| Formula | Symmetry | Case | Functional | Calculated smallest valence-to-conduction band gap at the same k-point [eV] | experiment |
|---|---|---|---|---|---|
| WMoS2Se2 | Pm | sheet, 3 layers | r2SCAN+D3(BJ) | 1.508 | WMoS2Se2 (alloy, P63/mmc): optical gap = 1.74 eV (nanostructure, UV-Vis absorbance) |
| orthorhombic MgSiN2 | Pna21 | (100) surface, 13.3 Å film | HSE06@PBE | 3.570 | MgSiN2 (Pna21): smallest direct gap = 6.35 eV (film, optical transmittance) |
| (100)-oriented α-tellurium(IV) oxide surface | - | 9.6 Å film | HSE06 hybrid DFT | 3.935 | bulk TeO2 (alpha-TeO2 (paratellurite), P41212): smallest direct gap = 3.79 eV (powder, diffuse reflectance spectroscopy) |
| (010)-oriented HfSnO$_4$ surface | P2$_1$/m | 6.9 Å film | RPBE | 2.929 | - |
| Hf$_2$ZrSe$_6$ | P$\bar{3}$1m | freestanding sheet, 1 layer | PBE0@PBE | 2.999 | - |
| SnPtS$_4$ | C2/m | freestanding sheet, 2 layers | DFT (PBE) | 1.241 | - |
| ordered Sc$_{0.5}$In$_{0.5}$N | C2/m | - | HSEsol | 2.572 | - |
| (11$\bar{2}$0)-oriented Pb$_3$S$_2$Se surface | P$\bar{3}$m1 | 4.2 Å film | rev-vdW-DF2 | 1.751 | - |
| (11$\bar{2}$0)-oriented Si$_3$GeSn$_2$ surface | P3m1 | 6.3 Å film, hydrogen-capped | HSE06 hybrid DFT | 2.132 | - |
| (001)-oriented Al$_4$GeO$_8$ surface | C2/m | 7.6 Å film | LAK | 2.712 | - |
| (11$\bar{2}$0)-oriented Al$_2$AsBi surface | R3m | 4.2 Å film | HSE06 hybrid DFT | 2.308 | - |
| (100)-oriented ordered Mg$_{0.75}$Zn$_{0.25}$O surface | I4/mmm | 4.3 Å film | DFT-LDA | 2.877 | - |
| (110)-oriented zincblende gallium(III) nitride surface | F$\bar{4}$3m | 6.4 Å film | PBE0@PBE | 3.608 | bulk GaN (cubic, F-43m): band gap = 3.3 eV |
| tetragonal scheelite KO$_4$I | - | - | PBE0@PBE | 5.227 | - |
| (100)-oriented ordered Sn$_{0.5}$Si$_{0.5}$O$_2$ surface | P$\bar{4}$2$_1$m | 4.5 Å film | HSE06+D3(BJ)-ATM | 4.347 | - |
| rock-salt LiBr | Fm-3m | (001) surface, 10.8 Å film | SCAN | 5.857 | bulk LiBr (Fm-3m): band gap = 7.6 eV |
| H-lanthanum orthoborate | - | - | HSE06@PBE | 7.369 | - |
| MoSeTe | P6$_3$mc | - | HSEsol | 1.825 | - |
| (100)-oriented PbSbO$_2$Br surface | I4mm | 5.9 Å film | HSE06@PBE | 2.200 | bulk PbSbO2Br (alloy, I4/mmm): band gap = 2.67 eV (UV/Vis diffuse reflectance) |
| (100)-oriented ordered Ga$_{0.5}$Al$_{0.5}$N surface | Pmn2$_1$ | 4.8 Å film | revPBE+D3(BJ) | 1.628 | - |
| AlInGa4P4As2 | Cm | (010) surface, 17.8 Å film | PBE+D3(BJ) | 1.233 | - |
| tantalum(V) oxide (Ta$_2$O$_5$) | Cmmm | (010) surface plane, 6.6 Å film | PW91 | 2.910 | bulk Ta2O5 (Amm2): band gap = 4.0 eV (powder, diffuse reflectance) |
| Bi5SbTe9 | Cm | - | PBE+D3(BJ) | 0.198 | - |
| ordered PbS$_{0.5}$Se$_{0.5}$ | P4/nmm | - | TPSS | 0.398 | PbS0.5Se0.5 (alloy, Fm-3m): band gap = 0.33 eV (300 K) |